Computed values

We ran r2SCAN on BaPF (P222_1, no. 17) and found that its volume per atom is 25.2 Å^3/atom.
When Cu5AgP2 (P-4, no. 81) is calculated with r2SCAN+rVV10, the volume per atom is 13.2 Å^3/atom.
We ran r2SCAN+U on CaCr2O4 (C2/m) and found that its compression modulus is 139 GPa. When CaCr2O4 (Pnma) is measured, the bulk modulus is 183 GPa (295 K, synchrotron X-ray diffraction to 16.2 GPa).
We ran r2SCAN on CuTi2S4 (Pm, no. 6) and found that its formation energy is -1.29 eV atom⁻¹.
We ran r2SCAN on Ti2V10Ga3Sb (Pmmm, no. 47) and found that its net magnetic moment μ is 0.00 μB/atom.
When LiCa3RuO6 (R-3c, no. 167) is calculated with HSE06, the computed band gap E_g is 2.85 eV.
We ran r2SCAN+D4 on Sb2SeBr (R-3m, no. 166) and found that its shear modulus μ is 12 GPa and its Young modulus is 31 GPa.
We ran r2SCAN on MnAl2Ge2 (P-3m1) and found that its max. atomic moment is 4.28 μB, its saturation magnetic polarisation J_s is 0.00 T, its abs(P(E_F)) is 0.00 % and its ferromagnetic stabilization energy relative to the lowest competing magnetic order is -48 meV per magnetic atom.
When SrMgIn2O5 (Pbam, no. 55) is calculated with r2SCAN, the net magnetic moment μ is 0.00 μB/atom.
We ran r2SCAN+U on LiV2O4 (Imma) and found that its compression modulus is 124 GPa.
When CrHf31N16 (Pm, no. 6) (double counting: following, bands: pbesol, kelvin: 600) is calculated with PBEsol+DMFT at 600 K, paramagnetic, the PM-state E_gap (DMFT) is 0.0 eV, the DMFT mass enhancement 1/Z is 1.17, the γ_DMFT per f.u. is 49.5 mJ/(mol K²), the local magnetic moment at long times in dynamical mean-field theory is 1.49 μB and the instantaneous local moment from dynamical mean-field theory is 2.63 μB.
We ran r2SCAN+U on CoTeO4 (I4_1md, no. 109) and found that its calculated density is 6.22 g/cc, its decomposition energy (negative if stable) is 40 meV per atom and its DOS at E_F is 0.06 per eV per atom.
When FeTiSiO5 (Cc, no. 9) is calculated with r2SCAN+U, the formation energy is -2.77 eV atom⁻¹.
When CuFe5N4 (P1) is calculated with r2SCAN, the max. atomic moment is 3.03 μB, the saturation magnetic polarisation J_s is 0.27 T, the abs(P(E_F)) is 27 % and the ferromagnetic stabilization energy relative to the lowest competing magnetic order is -217 meV per magnetic atom.
When Sc2MoO5 (P21/c) is calculated with r2SCAN, the formation energy is -3.15 eV atom⁻¹.
We ran r2SCAN on Ba2NiAlN3 (Pmc2_1, no. 26) and found that its computed band gap E_g is 0.59 eV.
When Mg6ZnFe17O31N (P1, no. 1) is calculated with r2SCAN, the calculated density is 4.75 g/cc, the decomposition energy (negative if stable) is 12 meV per atom and the cohesive energy of the solid is 5.20 eV atom⁻¹.
We ran r2SCAN+U+rVV10 on Co2Sb2O5 (C2/c, no. 15) and found that its formation energy is -1.28 eV atom⁻¹.
We ran r2SCAN+U on TiGeO2 (P2/m, no. 10) and found that its computed band gap E_g is 0.00 eV.
We ran r2SCAN on VRe2Mn (Fm-3m, no. 225) and found that its formation energy is -0.14 eV atom⁻¹.
We ran r2SCAN on Na2SnOsO6 (P-1, no. 2) and found that its net magnetic moment μ is 0.00 μB/atom.
We ran r2SCAN on SmCr2Si2 (P4/nmm) and found that its calculated density is 5.65 g/cc, its decomposition energy (negative if stable) is 203 meV per atom and its DOS at E_F is 0.38 per eV per atom.
We ran r2SCAN on Zn2MoO5 (P2_1/c, no. 14) and found that its net magnetic moment μ is 0.00 μB/atom.
We ran r2SCAN on Y2MgRuO6 (P21/c) and found that its formation energy is -2.90 eV atom⁻¹.